First-principles data

DFT-PBE run on SnC (tin carbide) [P6_3mc, no. 186], -0.8% uniaxial deformation along [1-100] finished: cell volume per atom = 16.4 Å³/atom
DFT-PBEsol run on HfSn3O8 [Pmmm], +3% biaxial strain in the (010) plane (remark: doubtful) finished: static dielectric constant ε_0 = 17.6
DFT-PBE run on GaAlBP3 [C2221] finished: cell volume per atom = 17.3 Å³/atom
rVV10 run on Sn2PBr [Amm2, no. 38], under an applied pressure of 1.5 GPa (remark: doubtful) finished: mean density of states in a window of roughly ±0.2 eV centred on E_F = 0.061 states/eV per atom
PBE+D3(BJ) run on β-GaS [P63/mmc], +4.5% biaxial strain in the (0001) plane (remark: without LO-TO splitting) finished: highest phonon wavenumber at q = 0 (without LO–TO splitting) = 330 cm-1 [measured: unstrained GaS (layered hexagonal, P63/mmc): highest zone-centre phonon = 359 cm⁻¹ (Raman spectroscopy)]
PET-OMAD-S (machine-learned potential) run on PdPt3GeSi3 [Pm, no. 6] finished: cell volume per atom = 15.1 Å³/atom
DFT-PBEsol run on Zn5SSe3Te [Imm2, no. 44], +3% biaxial strain parallel to (001), zero out-of-plane strain finished: electron effective mass = 0.08 m₀
PBE0 run on YInAlN3 [I4mm] finished: calculated VBM–CBM gap = 2.55 eV
DFT (LDA) run on LaFeO3 (lanthanum orthoferrite) [Pm-3m, no. 221] finished: mean density of states in a window of roughly ±0.2 eV centred on E_F = 0.431 states/eV per atom, degree of spin polarisation around E_F = -54.58 %, maximum atom-resolved spin moment = 2.743 μB [measured: LaFeO3 (orthorhombic perovskite, Pnma): ordered moment = 4.6 μB (for Fe)]
DFT-PBE run on GaAgPdTi [F-43m, no. 216] finished: cell volume per atom = 16.1 Å³/atom
DFT-PBE run on Al6P2NAs3 [P31m, no. 157] finished: harmonic mean of the directional hole effective masses = 0.319 m₀, Voigt–Reuss–Hill shear modulus = 46.35 GPa, Young's modulus E in the Hill approximation = 117.3 GPa, second-order elastic constant C11 = 151.3 GPa, second-order elastic constant C12 = 56.31 GPa
DFT (LDA) run on CoIrSi2 [Pmn2_1, no. 31] finished: mean density of states in a window of roughly ±0.2 eV centred on E_F = 0.417 states/eV per atom
DFT-PBE run on WTe2 (tungsten telluride), sheet finished: VBM depth below vacuum = 4.56 eV
PET-OMAD-S (machine-learned potential) run on InScY2N4 [Cm, no. 8] finished: bulk elastic modulus = 165 GPa
DFT-PBEsol run on Ru4AsP [P4mm, no. 99] finished: mean density of states in a window of roughly ±0.2 eV centred on E_F = 1.122 states/eV per atom
DFT-PBEsol run on Zn2Cd2S3Se [P3m1, no. 156] finished: cell volume per atom = 22.8 Å³/atom
MACE-MPA-0 (machine-learned potential) run on CaCo2TiO6 [R32] finished: cell volume per atom = 10.5 Å³/atom
DFT-PBEsol run on Al3GaN4 [P-43m, no. 215], under an applied pressure of 16 GPa finished: calculated VBM–CBM gap = 3.35 eV [measured: Al0.75Ga0.25N (alloy, wurtzite, P63mc): band gap = 5.25 eV (film, 300 K, deep-UV photoluminescence)]
LDA+U run on MoNbTi2O8 [C2/m], at 4 GPa finished: magnetic moment = 0.19 μ_B/atom
PET-MAD-S 1.6 (machine-learned potential) run on Ba2InTaO6 (barium indium tantalate) [P4/mmm, no. 123] finished: Voigt–Reuss–Hill shear modulus = 86.94 GPa, Young's modulus E in the Hill approximation = 217.3 GPa, second-order elastic constant C11 = 303.9 GPa, second-order elastic constant C12 = 91.00 GPa, second-order elastic constant C13 = 75.05 GPa, second-order elastic constant C33 = 229.2 GPa
DFT (LDA) run on Zr5Hf2N7 [R-3m, no. 166], ε_biax = -1.5% in the (0001) plane finished: mean density of states in a window of roughly ±0.4 eV centred on E_F = 0.316 states/eV per atom
DFT-PBEsol run on LiBiO3 (lithium bismuthate) [R3, no. 146] (remark: doubtful) finished: mean density of states in a window of roughly ±0.4 eV centred on E_F = 0.240 states/eV per atom
DFT-PBE run on Sn4Ni6Li [R-3m, no. 166] finished: calculated band gap on the k-point mesh, which may exceed the true gap (0 if below 0.1 eV) = 0.00 eV
revPBE run on WTi [P4/mmm, no. 123] (remark: doubtful: it includes the strain energy of another functional's geometry) finished: E_form = 0.15 eV atom⁻¹